First-principles data

According to r2SCAN+rVV10, BaSrAuAl (space group R3m) has a magnetisation of 0.044 T and a spin polarisation at Fermi level of 35 %.
According to r2SCAN, monoclinic Li₃Cr₂PaSe₆ (lithium chromium protactinium selenide) (space group C2/m) has a magnetisation of 0.38 T and a spin polarisation at Fermi level of 100 %.
At the r2SCAN+U level, trigonal CeNiNpO₆ (cerium nickel neptunium oxide) (space group P3̄1c) shows a magnetisation of 0.097 T.
According to r2SCAN, tetragonal CoPd₃ intermetallic (space group I4/mmm) has a magnetisation of 0.65 T and a spin polarisation at Fermi level of -62 %. When CoPd3 (alloy, Fm-3m) is measured, the saturation moment per atom is 0.85 μB (magnetic induction).
According to r2SCAN+U, triclinic Fe₉P₈O₃₂ (space group P1̄) has a magnetisation of 0.11 T.
At the r2SCAN level, tetragonal Nb₅Cr₄Fe intermetallic (space group P4/mmm) shows a magnetisation of 0.16 T and a spin polarisation at Fermi level of -57 %.
At the r2SCAN level, orthorhombic FeAl₂ intermetallic (space group Cmcm) shows a magnetisation of 0.48 T and a spin polarisation at Fermi level of -15 %.
At the r2SCAN level, monoclinic FePd₂Pt intermetallic (space group P2₁/m) shows a magnetisation of 0.88 T and a spin polarisation at Fermi level of -50 %.
At the r2SCAN level, rhombohedral Li₄Mn₃VS₈ (lithium manganese vanadium sulfide) (space group R3̄m) shows a magnetisation of 0.63 T and a spin polarisation at Fermi level of 100 %.
According to r2SCAN, orthorhombic FeNi₅Al₂ intermetallic (space group Pbam) has a magnetisation of 0.53 T and a spin polarisation at Fermi level of -56 %.
At the r2SCAN level, La10Ge3Bi3 (space group P-62m) shows a magnetisation of 0.11 T and a spin polarisation at Fermi level of 18 %.
At the r2SCAN level, rhombohedral Cu₃Mn₃Te₈ (copper manganese telluride) (space group R3̄m) shows a magnetisation of 0.33 T and a spin polarisation at Fermi level of 21 %.
At the r2SCAN level, Co2CuSnGe (space group Pmma) shows a magnetisation of 0.19 T and a spin polarisation at Fermi level of -1 %.
At the r2SCAN+U level, tetragonal LiFeAlF₆ (lithium iron aluminum fluoride) (space group P4₂nm) shows a magnetisation of 0.49 T.
At the r2SCAN level, tetragonal Y₅AgAu₂ intermetallic (space group I4/mcm) shows a magnetisation of 0.042 T and a spin polarisation at Fermi level of 4 %.
At the r2SCAN+rVV10 level, monoclinic Rb₃La₂CeS₆ (rubidium lanthanum cerium sulfide) (space group C2/m) shows a magnetisation of 0.032 T.
According to r2SCAN, tetragonal VCrMn₂ intermetallic (space group P4/mmm) has a magnetisation of 0.20 T and a spin polarisation at Fermi level of 71 %.
At the r2SCAN+U level, monoclinic VOF (vanadium(III) oxyfluoride) (space group P2/m) shows a magnetisation of 0.71 T.
According to r2SCAN, cubic ZrFe₄Al intermetallic (space group F4̄3m) has a magnetisation of 1.07 T and a spin polarisation at Fermi level of -22 %.
According to r2SCAN, orthorhombic CrCo₃ intermetallic (space group Pmmn) has a magnetisation of 0.42 T and a spin polarisation at Fermi level of -33 %.
According to r2SCAN+U, Ba4MnSn3O12 (space group Im-3m) has a magnetisation of 0.13 T.
According to r2SCAN+rVV10, Cs3GaU3S8 (space group R-3m) has a magnetisation of 0.15 T.
At the r2SCAN level, orthorhombic VMnNiPt intermetallic (space group Pmmm) shows a magnetisation of 0.40 T and a spin polarisation at Fermi level of -85 %.
At the r2SCAN+rVV10 level, triclinic C₈H₁₁Cl₃CuN₄O₃ (space group P1̄) shows a magnetisation of 0.036 T.
According to r2SCAN+U, sillenite CrBi₁₂O₂₀ has a magnetisation of 0.044 T.
At the r2SCAN+U level, orthorhombic RbSrTiF₆ (rubidium strontium titanium fluoride) (space group Imma) shows a magnetisation of 0.076 T.
At the r2SCAN+rVV10 level, triclinic CsNiP (cesium nickel phosphide) (space group P1̄) shows a magnetisation of 0.032 T and a spin polarisation at Fermi level of 6 %.
According to r2SCAN, tetragonal Y₂Pd intermetallic (space group I4/mmm) has a magnetisation of 0.17 T and a spin polarisation at Fermi level of 9 %.
At the r2SCAN level, orthorhombic MnNi₆Rh₅ intermetallic (space group Immm) shows a magnetisation of 1.07 T and a spin polarisation at Fermi level of -48 %.
According to r2SCAN+U, triclinic Li₃Cr₂P₂O₈F₂ (space group P1̄) has a magnetisation of 0.45 T.
At the r2SCAN+rVV10 level, monoclinic NpF₅ (neptunium pentafluoride) (space group C2/c) shows a magnetisation of 0.25 T.
According to r2SCAN+U, rhombohedral Ba₄NiRe₂O₁₂ (barium nickel rhenium oxide) (space group R3̄m) has a magnetisation of 0.090 T.